formula  functional  atomic volume [A^3/atom]  measured
α-Zn3BPO7  DFT (r2SCAN)  11.0  volume 10.90 Å³/atom (diffraction)
stannite-type HgCu2GeTe4  PET-OMat-S (machine-learned potential)  29.6  -